Calculated properties

Within r²SCAN, Hf1 Mo1 N2 O2 (space group C2/m) is found to have a formation energy of -1.82 eV per atom.
Within r²SCAN, BaSrHf2O6 (space group Cmcm) is found to have a formation energy of -3.74 eV per atom.
PdTe2 (space group P-3m1) was studied in r²SCAN (remark: doubtful: it includes the strain energy of another functional's geometry), where its formation energy equals -0.33 eV per atom. In the lab, it shows a formation enthalpy of -75.75 kJ/mol (298.15 K, solution calorimetry).
Ca1 Ga2 (space group P63/mmc) was studied in PBE, where its formation energy equals -0.52 eV per atom. As measured, it has a formation enthalpy of -116 kJ/mol (give or take 0.05, at 298 K, by liquid-gallium solution calorimetry).
Al1 Ga2 La3 O9 (space group P-3m1) was studied in PBE, where its formation energy equals -2.85 eV per atom.
Al8 K1 Y1 (space group C2/m) was studied in LDA, where its formation energy equals -0.12 eV per atom.
Within SevenNet-0 (machine-learned potential), Ta1 W1 (space group Cmmm) is found to have a formation energy of -0.16 eV per atom.
ordered Si1.5Ge0.5C (space group I-4m2) was studied in MACE-MPA-0 (machine-learned potential), where its formation energy equals 0.04 eV per atom.
HgMg4ZnS4Se2 (space group Cm) was studied in PW91 (remark: doubtful: it includes the strain energy of another functional's geometry), where its formation energy equals -1.10 eV per atom.
A sheet of Bi1 Sb1 Se1 Te2 (space group C2/m) (thickness 1 layer) was studied in LDA (remark: doubtful: it includes the strain energy of another functional's geometry), where its formation energy equals -0.17 eV per atom.
Within PBE, Ge1 N4 Sn2 (space group P21/m) (remark: doubtful: it includes the strain energy of another functional's geometry) is found to have a formation energy of 0.24 eV per atom.
Ca2 Cl2 Cu1 O2 (space group I4/mmm) was studied in PBE, where its formation energy equals -2.17 eV per atom.
Pt3 S2 Se1 Te3 (space group R3) was studied in PBEsol, where its formation energy equals -0.38 eV per atom.
Within vdW-DF-cx, Al1 Li1 S2 (space group R3m) (remark: doubtful: it includes the strain energy of another functional's geometry) is found to have a formation energy of -1.25 eV per atom.
PbCd2Sn2S5 (space group I4/mmm) was studied in PBE, where its formation energy equals -0.47 eV per atom.
Within PET-MAD-S 1.6 (machine-learned potential), C1 Ge4 Pb1 Si3 Sn1 (space group Cm) is found to have a formation energy of 0.32 eV per atom.
Within PBE, Au2 S3 (space group Fdd2) is found to have a formation energy of 0.09 eV per atom.
Within PBE, Hf1 O3 Zn1 (space group R3c) is found to have a formation energy of -2.78 eV per atom.
BaPCl (space group Cc) was studied in PBEsol, where its formation energy equals -1.05 eV per atom.
Within PBE, ordered PbS0.8Te0.1Se0.1 (space group P-1) is found to have a formation energy of -0.52 eV per atom.
Within r²SCAN, Ge2 Se1 Sn1 Te2 (space group P1) (remark: doubtful: it includes the strain energy of another functional's geometry) is found to have a formation energy of -0.13 eV per atom.
Ca2 Cl2 P2 Sn1 (space group Pm) was studied in r²SCAN (remark: doubtful: it includes the strain energy of another functional's geometry), where its formation energy equals -1.37 eV per atom.
A sheet of InSbTe2Se was studied in PBE, where its formation energy equals -0.23 eV per atom.
Within PBE, N6 P2 Sn1 Ti1 (space group Imm2) (remark: doubtful) is found to have a formation energy of -0.34 eV per atom.
Within PET-MAD-S 1.6 (machine-learned potential), ordered In0.5Al0.5As0.5Sb0.5 (space group P3m1) is found to have a formation energy of -0.34 eV per atom.
As2 Pb1 Si1 (space group R3m) was studied in SevenNet-0+D3(BJ) (machine-learned potential), where its formation energy equals 0.07 eV per atom.
Within rev-vdW-DF2, As2 I2 Mo1 Ta1 (space group Cm) (remark: doubtful: it includes the strain energy of another functional's geometry) is found to have a formation energy of -0.12 eV per atom.
ordered YTa0.5Nb0.5O4 (space group P1) was studied in r²SCAN+rVV10, where its formation energy equals -3.48 eV per atom.
cubic BAs (space group F-43m) was studied in PBE, where its formation energy equals -0.02 eV per atom.
ordered In0.8Al0.2As (space group I-4) was studied in LDA (remark: doubtful: it includes the strain energy of another functional's geometry), where its formation energy equals -0.23 eV per atom.
Within AM05, Fe4 Ni7 Pt5 (space group Cmm2) (remark: doubtful: it includes the strain energy of another functional's geometry) is found to have a formation energy of -0.14 eV per atom.
Within PET-OMAD-S+D3(BJ) (machine-learned potential), ordered GaTe0.25Se0.75 (space group P2/m) is found to have a formation energy of -0.44 eV per atom.